DFT results

formula	symmetry	system	method	remark	result	measured
C$_{14}$H$_{14}$N$_{4}$O$_{6}$	No. 2	at a pressure of 3 GPa	RS-DDH	-	computed electronic band gap 4.7 eV	-
C6H16O14	P-1	at 8 GPa	DSH	-	computed E$_{g}$^dir 9.942 eV	-
PtS$_{4}$Sn	No. 109	-	r²SCAN	-	formation enthalpy -0.2 eV per atom	-
Co$_{2}$O$_{6}$ScTa	No. 146	-	PBEsol	doubtful: the cells may be in different spin or electronic states, so their differences needn't come from the stated change	shear modulus (VRH average) 65.92 GPa; Young's modulus E in the Hill approximation 177.1 GPa; elastic stiffness coefficient c$_{11}$ 258.7 GPa; elastic stiffness coefficient c$_{12}$ 128.9 GPa; elastic stiffness coefficient c$_{13}$ 158.5 GPa; elastic stiffness coefficient c$_{33}$ 300.4 GPa	-
CsScS2	P63/mmc	at 2 GPa	DD-RSH-CAM	-	computed electronic band gap 3.2 eV	-
Ba3N2	C2/m	-	r²SCAN	-	cell volume per atom 29 A^3/atom	-
AsBeK$_{4}$P	No. 160	-	PET-OMAD-S (machine-learned potential)	-	formation enthalpy -0.4 eV per atom	-
Pd2GeSi	Pmc21	-	PBEsol	-	cell volume per atom 15 A^3/atom	-
C$_{3}$Ge$_{3}$Si$_{4}$	No. 8	biaxially strained by +1.5% in the (100) plane, cell otherwise fixed	r²SCAN	-	density of states within about 0.2 eV of the Fermi energy 0.082 states/eV per atom; E$_{strain}$ 5.504 meV per atom; mean biaxial stress (tension positive) 3.964 GPa	-
TiO2-II	Pbcn	-	r2SCAN+SOC	-	computed electronic band gap 3.0 eV	TiO2 (Pbcn): band gap = 3.18 eV (powder, nanostructure, valence-loss EELS and UV-VIS diffuse reflectance)
Al$_{3}$B$_{5}$PSb$_{7}$	No. 25	uniaxial [100] strain of -2.4%	r²SCAN	-	longest P–X distance (X = first-shell neighbor) 2.022 Å; mean lateral strain ε$_{lat}$ 0.532 %	-
CrPt5	P4/mmm	+1% biaxial strain in the (001) plane	WC	doubtful	net magnetization 0.1 μB/atom	-
Pt2PdSe6	P-31m	P-31m order with 33% unlike pairs	HSE06+D3(BJ)	doubtful: it includes the strain energy of another functional's geometry	formation enthalpy -0.4 eV per atom	-
GaMnRh$_{2}$	No. 139	-	TPSS	-	density of states within about 0.2 eV of the Fermi energy 0.660 states/eV per atom; average band velocity magnitude at E$_{F}$ 2.300 10⁵ m/s; spin polarisation in the vicinity of the Fermi level 80.63 %; maximum spin magnetic moment on a single atom 3.446 Bohr magnetons	-
MnCoNi6	Pmm2	-	SevenNet-l3i5 (machine-learned potential)	-	formation enthalpy 0.0 eV per atom	-
Al$_{4}$CCl$_{6}$O	No. 160	-	SevenNet-l3i5+D3(BJ) (machine-learned potential)	without LO-TO splitting	ω$_{max}$(Γ) 2149 1/cm	-
C$_{10}$H$_{4}$N$_{4}$S$_{4}$	No. 14	at a pressure of 4 GPa	r2SCAN+D3(BJ)	-	cell volume per atom 11 A^3/atom	C10H4N4S4 (P21/c) at ambient pressure: volume = 13.06 Å³/atom (291 K, diffraction)
AgCu$_{3}$Pb$_{2}$S$_{4}$Se$_{2}$	No. 1	-	PBEsol+DMFT	-	largest long-lived d-shell local moment in the paramagnetic state 0.030 Bohr magnetons; largest unscreened (instantaneous) d-shell local moment 0.438 Bohr magnetons; quasiparticle mass enhancement 1.011	-
AlCNb$_{2}$ MAX phase	No. 194	-	PET-OMat-S (machine-learned potential)	-	formation enthalpy -0.5 eV per atom	-
Rh$_{2}$Si$_{2}$U	No. 139	under biaxial strain of +2.4% in the (110) plane	HSE06	-	net magnetization 0.0 μB/atom	-
ordered Ba$_{0.5}$Sr$_{0.5}$AgTeF	No. 99	-	HSE06	-	computed E$_{g}$^dir 2.288 eV	-
PtRhV$_{4}$	No. 216	under biaxial strain of +2.4% in the (001) plane	PBEsol	-	cell volume per atom 13 A^3/atom	-
NbPdTaTe$_{6}$	No. 8	-	HSE06	doubtful: it includes the strain energy of another functional's geometry	formation enthalpy -0.5 eV per atom	-
CoRuSb$_{2}$Ti$_{2}$	No. 160	with the lattice vectors of Ti$_{2}$FeCoSb$_{2}$	PBEsol+DMFT	-	largest long-lived d-shell local moment in the paramagnetic state 0.223 Bohr magnetons; largest unscreened (instantaneous) d-shell local moment 1.613 Bohr magnetons; quasiparticle mass enhancement 1.165	-
Al$_{2}$CuTi$_{2}$	No. 107	-	WC	-	density of states within about 0.2 eV of the Fermi energy 0.678 states/eV per atom	-
C$_{7}$H$_{8}$O$_{2}$Te	No. 2	uniaxial [010] strain of -1.5%	HSE06+D3	-	computed electronic band gap 3.0 eV	-
CrHf$_{3}$N$_{4}$	No. 166	-	HSE06	-	maximum spin magnetic moment on a single atom 2.357 Bohr magnetons	-
CoRh$_{8}$	No. 139	at a pressure of 6 GPa	PET-OMat-S (machine-learned potential)	-	cell volume per atom 13 A^3/atom	-
Ag$_{3}$VO$_{4}$ (silver orthovanadate)	No. 215	with the lattice vectors of Ag$_{3}$PO$_{4}$	HSE12s	-	computed electronic band gap 1.8 eV	-
BiCa$_{2}$O$_{6}$Ti	No. 146	-	PBEsol	-	density of states within about 0.2 eV of the Fermi energy 0.345 states/eV per atom	-
Cu$_{2}$Se$_{4}$Si	No. 121	-	r²SCAN	-	cell volume per atom 22 A^3/atom	-
Bi$_{2}$Fr$_{9}$Sb	No. 71	biaxially strained by -2.25% in the (010) plane, cell otherwise fixed	r²SCAN	-	E$_{strain}$ 3.957 meV per atom; mean biaxial stress (tension positive) -0.552 GPa	-